Calculated properties

Task: estimate the PBE+D3(BJ) result for BPO4 [I222] (-1.5% uniaxial strain along [100]).
Answer: V/N 11.6 Å³/atom
In experiments on unstrained BPO4 (P3121), the volume is 9.48 Å³/atom (diffraction).

Q: What does r2SCAN give for L10 FePt [P4/mmm] (-0.8% biaxial strain in the (001) plane)?
A: The V/N is 13.8 Å³/atom.
When unstrained FePt (P4/mmm) is measured, the volume is 13.80 Å³/atom (diffraction).